W2CoIrNi2Si6 (space group #42) by r2SCAN => mean interatomic distance between iridium and its 8 nearest neighbouring atoms 2.484 Å
tetragonal zircon BiVO4 (space group #141), under biaxial strain of -0.8% in the (001) plane by HISS => calculated band gap Eg 4.14 eV
Sc5SbP4 (space group Immm) by PET-OMAD-S (machine-learned potential) => frequency of the lowest Γ-point optical mode (negative values denote imaginary frequencies) 73.08 cm⁻¹
MgCdSeTe (space group #160), 3 GPa by r2SCAN => ΔV/V -5.906 %
Cr2InB2 (space group #65), +3% uniaxial deformation along [010] by PBEsol+DMFT => largest local d moment surviving at long times in the paramagnet 0.394 μ_B, largest instantaneous d-shell magnetic moment 1.968 μ_B, QP mass enhancement 1.395
Y2IrNiB2N2 (space group #115) by HLE17 => N(E) within ~0.2 eV of EF 0.324 states/eV per atom
Bi2O2Te (space group #139), under biaxial strain of -1.6% in the (001) plane by TPSS => mean atomic volume 20.0 Å3/atom
Zn3STe2 (space group #186) by PBEsol => calculated minimum vertical band gap 0.336 eV
Ba3CaSbTe2Cl (space group #71) by HSE06 => mean interatomic distance between calcium and its 6 nearest neighbouring atoms 3.354 Å
Au2AsPO8 (space group #5) by r2SCAN => length of lattice vector c 7.820 Å, mass density 5.898 g/cc, conventional unit-cell parameter β 96.90 deg
Nb5In (space group P-62m) by r2SCAN => ρ0λ along c 8.820 10⁻¹⁶ Ω m²
Ti2Se (space group P63/mmc) by mBEEF => formation energy from the elements -0.72 eV/atom
La3NAs2 (space group #71) by r2SCAN => N(E) within ~0.2 eV of EF 0.077 states/eV per atom
Ta3TiCN3 (space group Pm) by r2SCAN => formation energy from the elements -1.12 eV/atom
Li2V2SeS5 (space group #1) by MACE-MPA-0 (machine-learned potential) => formation energy from the elements -0.77 eV/atom
Fe9Sn2Si (space group Immm) by LDA (remark: doubtful: it includes the strain energy of another functional's geometry) => energy relative to the composition-weighted average of Fe3Sn and Fe3Si in their Fm-3m forms 13.80 meV per atom
BaRu2P2 (space group #139) by r2SCAN (remark: without LO-TO splitting) => maximum zone-center phonon frequency (no LO-TO splitting) 382 cm⁻¹
In3Al2P3Sb2 (space group #160) by PBEsol => frequency of the lowest Γ-point optical mode (negative values denote imaginary frequencies) 28.40 cm⁻¹
TiMo3S4Te4 (space group #156), -1% uniaxial deformation along [11-20] by r2SCAN+D3(BJ) => N(E) within ~0.4 eV of EF 0.324 states/eV per atom, strain-induced change in total energy 0.619 meV per atom, uniaxial stress σ (positive in tension) -1.039 GPa
CuF3 (space group #167) by HSE12 (remark: doubtful) => mean atomic volume 12.9 Å3/atom
Zn2Sc2Zr (space group I4/mmm) by AM05 => N(E) within ~0.2 eV of EF 0.939 states/eV per atom
Cd3SbBr2Cl (space group Pm) by PET-OMAD-S (machine-learned potential) => frequency of the lowest Γ-point optical mode (negative values denote imaginary frequencies) 24.58 cm⁻¹
K2ThBr6 (space group #162), +2% uniaxial deformation along [11-20] by r2SCAN+rVV10+SOC => strain-induced change in total energy 0.634 meV per atom, uniaxial stress σ (positive in tension) 0.267 GPa
HfZr2GeO8 (space group #111) by r2SCAN (remark: without LO-TO splitting) => maximum zone-center phonon frequency (no LO-TO splitting) 757 cm⁻¹
Rb3K3OSe2 (space group #42), constrained to the Rb3K3OTe2 lattice by PBEsol (remark: doubtful) => direction-averaged optical dielectric constant 4.258, isotropically averaged refractive index n(λ → ∞) 2.063
cubic BaF2 (space group Fm-3m), started as C2/m by r2SCAN => total energy relative to the CaF₂-type structure 0.01 meV per atom, VRH Poisson's ratio 0.317, vL (polycrystal) 4.429 km/s, isotropic aggregate VS 2.290 km/s, elastic-constant Debye temperature TD 282.5 K; vs observed: Poisson's ratio = 0.31 (cubic, polycrystal, 293 K), longitudinal speed of sound = 4.35 km/s (fluorite, polycrystal), transverse speed of sound = 2.284 km/s (fluorite, 298 K, Hill average, pulse superposition), Debye temperature = 282 K (from elastic constants, ultrasonic elastic constants at low temperature)
PbZrO3 (space group #8) by GW (G0W0 from r2SCAN) => calculated band gap Eg 3.36 eV
HgPt3Al8 (space group #221) by HSE06 (remark: doubtful) => N(E) within ~0.4 eV of EF 0.341 states/eV per atom
Rb2CdF2I2 (space group #139) by HSE06+BSE => binding energy of the first direct exciton 0.692 eV, EX (lowest bright state) 3.027 eV, n(589 nm) with excitonic effects 1.982
ordered Cd0.75Hg0.25Se (space group #121) by r2SCAN => formation energy from the elements -0.63 eV/atom
Ba2InO3Br (space group #129), under biaxial strain of +2% in the (001) plane by r2SCAN => calculated band gap Eg 2.46 eV
W2SiGe (space group P2/m) by PBEsol => frequency of the lowest Γ-point optical mode (negative values denote imaginary frequencies) -125.7 cm⁻¹